When bulk RhTeCl (C2/m) is measured, the band gap is 0.7 eV (295 K, transmission EELS excitation onset).
Q: What does r2SCAN+rVV10 give for a 2D sheet of RhTeCl (C2/m) (2 layers)?
A: The calculated band gap is 1.1 eV.

Task: estimate the mBEEF result for the (010) face of ordered In₀.₄Al₀.₆As (Cm) (6.2 Å film).
Answer: calculated band gap 0.8 eV

When Mn3Ge (phase not stated) is measured, the band gap is 0 eV (a metal, no gap).
Task: estimate the DFT-HSE06 result for Mn₃Ge (R3̄m).
Answer: calculated band gap 0.0 eV

Q: What does LAK give for the (010) face of YO₂ (C2/m) (3.7 Å film)?
A: The calculated band gap is 3.0 eV.

Task: estimate the DFT-PBEsol result for the (100) face of SnCd₄Se₅ (I4/mmm) (8.0 Å film).
Answer: calculated band gap 1.0 eV

Task: estimate the DFT-HSE06 result for the (001) face of PtLaGe₂ (Cmcm) (4.4 Å film).
Answer: calculated band gap 0.0 eV

Measurements on bulk IrIn3 (P42/mnm) find a band gap of 0 eV (metallic, no gap).
Q: What does DFT-r2SCAN give for the (110) surface of IrIn3 (Pnma) (5.5 Å film)?
A: The calculated band gap is 0.0 eV.

Task: estimate the DFT-r2SCAN result for Sr₃BaSe₃Te (Pmmm).
Answer: calculated band gap 2.3 eV

Task: estimate the DFT-HSE06 result for a (10-10) film of FePt2 (about 13 Å thick, with Mn for the outermost Fe).
Answer: calculated band gap 0.0 eV

Q: What does SCAN+rVV10 give for Cr3Co5 (Cmmm) (remark: doubtful)?
A: The calculated band gap is 0.0 eV.

Q: What does vdW-DF-cx give for Pd2NiTe6 (P-31m)?
A: The calculated band gap is 0.0 eV.

Q: What does DFT-r2SCAN give for Cu₄FeSe₃S (Cm)?
A: The calculated band gap is 0.0 eV.

As measured, ZnCN2 (I-42d) has a band gap of 4.32 eV (indirect gap).
Q: What does DFT-HSE06 give for zinc carbodiimide (ZnCN₂) (I4̄2d)?
A: The calculated band gap is 4.9 eV.

Q: What does DFT-r2SCAN give for CdSn₅Te₅Se (Cm) (remark: doubtful: the cells may differ in a second way, such as a distortion that only some of them made, so their differences needn't come from the stated change)?
A: The calculated band gap is 0.0 eV.

Q: What does HSEsol give for the (111) surface of Ca2Rh (Fm-3m) (7.9 Å film)?
A: The calculated band gap is 0.0 eV.

Experiment gives bulk NpN (NaCl type, Fm-3m) a band gap of 0 eV (metallic, no gap).
Q: What does HISS give for the (001) face of NaCl-type neptunium mononitride (4.8 Å film)?
A: The calculated band gap is 0.0 eV.

Task: estimate the r2SCAN+D3(BJ) result for InGa3Te2S2 (Pm).
Answer: calculated band gap 0.6 eV

Q: What does DFT-PBEsol give for the (100) face of Pt₃Co₄ (I4/mmm) (4.0 Å film)?
A: The calculated band gap is 0.0 eV.

Task: estimate the DFT-PBEsol result for AcKSeTe (R3m).
Answer: calculated band gap 1.9 eV

When bulk PbHfO3 (perovskite, Pbam) is measured, the band gap is 3.4 eV (optical measurement).
Task: estimate the DFT-PBEsol result for the (010) surface of PbHfO3 (P21/m) (6.9 Å film).
Answer: calculated band gap 3.1 eV

Task: estimate the DFT-HSE06 result for Zn₂HgMgTe₂Se₂ (C2).
Answer: calculated band gap 1.8 eV

Q: What does WC give for the (101̄0) face of AlAgY (P6̄2m) (18.6 Å film)?
A: The calculated band gap is 0.0 eV.

Task: estimate the HSEsol result for the (001) face of NbTiSi₄ (C2/m) (14.3 Å film).
Answer: calculated band gap 0.0 eV

Q: What does DFT-PBEsol give for the (111) face of Zn₂Ni₆N (Fm3̄m) (8.3 Å film)?
A: The calculated band gap is 0.0 eV.